Calculated properties

MAX-phase Ti2GaN by LAK => enthalpy of formation -1.22 eV atom⁻¹
CsGdCdSe3 (space group Cmcm) by B3LYP => enthalpy of formation -1.59 eV atom⁻¹
FeTe2O5Br (space group P21/c) by r2SCAN+D3 => enthalpy of formation -1.17 eV atom⁻¹
Rb2Cu2TiS4 (space group P42/mcm) by BEEF-vdW => enthalpy of formation -1.10 eV atom⁻¹
iridium dioxide (space group P42/mnm) by rev-vdW-DF2 => enthalpy of formation -0.94 eV atom⁻¹ [experiment: formation enthalpy -240.16 kJ/mol (298 K)]
PtAs2 (space group Pa-3) by revPBE => enthalpy of formation -0.46 eV atom⁻¹ [experiment: formation enthalpy -175.7 kJ/mol (powder, 298 K, torsion effusion decomposition pressures)]
FeB-type hafnium monosilicide (space group Pnma) by vdW-DF2 => enthalpy of formation -0.48 eV atom⁻¹ [experiment: formation enthalpy -142 kJ/mol, or -0.737 eV/atom (298 K)]
antifluorite beryllium carbide by MACE-MPA-0 (a learned potential that was trained on PBE), at its own relaxed structure and not DFT's => enthalpy of formation -0.24 eV atom⁻¹ [experiment: formation enthalpy -117 kJ/mol (at 298 K, by solution calorimetry)]
BaCuSF (space group P4/nmm) by HSE06 => enthalpy of formation -2.24 eV atom⁻¹
MnIrSn (space group F-43m) by BLYP => enthalpy of formation -0.16 eV atom⁻¹
ThSi2-type barium digermanide by r²SCAN => enthalpy of formation -0.57 eV atom⁻¹
AlB2-type niobium diboride by r2SCAN+D3 => enthalpy of formation -0.78 eV atom⁻¹ [experiment: formation enthalpy -251.2 kJ/mol (298 K)]
Ba4Ge3S9Cl2 (space group P63) by HSE06 => enthalpy of formation -1.54 eV atom⁻¹
alpha-aluminium hydride by MS2 => enthalpy of formation -0.14 eV atom⁻¹ [experiment: formation enthalpy -9.899 kJ/mol (powder, DSC)]
9R-barium ruthenate by BEEF-vdW => enthalpy of formation -1.84 eV atom⁻¹
Cs2Cd3Te4 (space group Ibam) by r2SCAN+D4 => enthalpy of formation -0.87 eV atom⁻¹